## Cs2InRhTe2Se2 (#164)
r2SCAN+rVV10 results
ρ: 6.15 g/cm^3
energy relative to competing phases: 90 meV per atom
atomisation energy per atom: 3.42 eV atom⁻¹

## Co2FeSi (#225)
r2SCAN results
largest site-resolved magnetic moment: 3.10 Bohr magnetons
saturation magnetization: 1.59 T
magnitude of the spin polarization at the Fermi level: 71 %
lowest energy among non-FM spin configurations, referenced to FM: 185 meV per magnetic atom
measured: ordered moment 2.6 μB (L2_1 full Heusler, for Fe, 300 K, XMCD at L2), saturation magnetisation 1.508 T (L21)

## MgRuS2 (#164)
DD-RSH-CAM with spin-orbit coupling results
computed band gap Eg: 2.00 eV

## Nb3Co4Be7B (#225)
r2SCAN results
atomic volume: 10.2 Å³/atom